Simulation summary

BEEF-vdW run on Ag2ZnSnS4 (space group Pc) finished: mean atomic volume = 24.3 Å³ per atom
r²SCAN run on Mo3Ir (space group Pm-3n), at 5 GPa finished: mean atomic volume = 15.1 Å³ per atom
HSE06+D3 run on ScInS3 (space group P21/m), -0.75% uniaxial strain along [010] (remark: without LO-TO splitting) finished: highest-frequency Γ mode without LO–TO splitting = 387 1/cm
PET-OMat-S (machine-learned potential) run on kesterite-type Cu2ZnGeTe4, -0.5% biaxial strain in the (110) plane finished: mean atomic volume = 27.8 Å³ per atom
HSE run on Ni3AgN (space group Pm-3m, cubic), +1.5% biaxial strain in the (001) plane finished: mean atomic volume = 11.5 Å³ per atom
SevenNet-l3i5 (machine-learned potential) run on chalcopyrite Ga2SbAs finished: softest optical mode frequency at q = 0 (negative if unstable) = 68.40 1/cm
HSE run on CsErS2 (space group R-3m, rhombohedral), +1.2% biaxial strain in the (0001) plane finished: net magnetic moment μ = 0.75 μB per atom
DFT-LDA run on ZrP2 (space group P6/mmm) finished: softest optical mode frequency at q = 0 (negative if unstable) = 117.9 1/cm
AM05 run on TaNbRh2Pt2Zn2 (space group C222, orthorhombic) finished: ΔHf = -0.58 eV/atom
DFT-LDA run on Ge2N2O (space group Cmc21, orthorhombic), +2% uniaxial strain along [010] finished: mean atomic volume = 13.8 Å³ per atom; vs experimental value: unstrained Ge2N2O (Cmc21): volume 13.68 Å³/atom (diffraction)
LDA+SOC run on YRhC2 (space group Amm2), +2% uniaxial strain along [010], other dimensions held finished: computed band gap Eg = 0.00 eV
HSE run on SbGa3Se4S2 (space group Cm, monoclinic) finished: calculated density = 4.380 g/cc, average nearest-neighbor distance = 2.379 Å, a-axis length = 13.59 Å, b = 3.823 Å, length of lattice vector c = 12.23 Å, angle between the a and c axes of the conventional cell = 121.9 degrees